β-cobalt
functional: DFT-PBEsol
a-axis length: 3.463 Å
crystallographic density Dx: 9.425 g/cm3
average distance from each atom to its closest neighbor: 2.449 Å
measured: a = 3.54 Å (fcc, 300 K), density = 8.8 g/cm³ (fcc, 298 K)

ordered Ge0.5Si2.5N4 (Pm, monoclinic), -2.25% biaxial strain in the (100) plane, other dimensions held
functional: GFN1-xTB (tight binding)
remark: doubtful
conduction-band effective mass: 0.85 m₀

Ba2TiSnO6 (Amm2), +0.8% uniaxial strain along [001]
functional: DFT-PBEsol
strain energy per atom: 0.437 meV/atom
σ_uniaxial (tensile > 0): 1.523 GPa

RuIr2Si6 (I4/mmm)
functional: DFT (LDA)
density of states N(E) averaged over approximately EF ± 0.2 eV: 0.437 states/eV per atom

PdAuSn2 (P-3m1, trigonal)
functional: DFT-PBEsol
formation energy: -0.32 eV per atom

Mo2ReS5Se, sheet, -1% uniaxial strain along a shortest lattice vector
functional: DFT-PBEsol
in-plane transverse strain: 0.182 %

MnFePd6 (P4/mmm, tetragonal)
functional: DFT-PBEsol
average volume per atom: 14.2 A^3/atom

HfMnGe (P-62m)
functional: DFT-PBEsol
net magnetization: 0.69 μB per atom

spinel zinc thioaluminate
functional: GLLB-SC
calculated band-gap energy: 4.02 eV
measured: band gap = 3.5 eV (single crystal, 300 K, optical absorption edge)

HfZr2Nb2N5 (R3m, rhombohedral)
functional: PET-MAD-S 1.6 (machine-learned potential)
bulk elastic modulus: 224 GPa

CoAg2Al5 (P-3m1, trigonal)
functional: PET-OMat-S (machine-learned potential)
average volume per atom: 15.6 A^3/atom

sodium ferrite (NaFeO2) (C2/m, monoclinic), -1% biaxial strain in the (001) plane
functional: AM05
average volume per atom: 10.4 A^3/atom
measured: unstrained NaFeO2 (Pna21): volume = 13.60 Å³/atom (diffraction)

ScInGaAlN4 (P1, triclinic), P1 order with 67% unlike pairs
functional: DFT-PBE
average volume per atom: 13.1 A^3/atom

HfMoC (Pnma, orthorhombic)
functional: DFT (r2SCAN)
density of states N(E) averaged over approximately EF ± 0.4 eV: 0.494 states/eV per atom

MgZn2HgSe4 (Pmm2, orthorhombic), -1% biaxial strain in the (001) plane
functional: DFT-PBE
longest Mg bond length in the first coordination shell: 2.583 Å
ε⊥ (normal to the (001) plane): 1.210 %

W2ReS5Se, two-dimensional crystal
functional: DFT (LDA)
calculated band-gap energy: 0.00 eV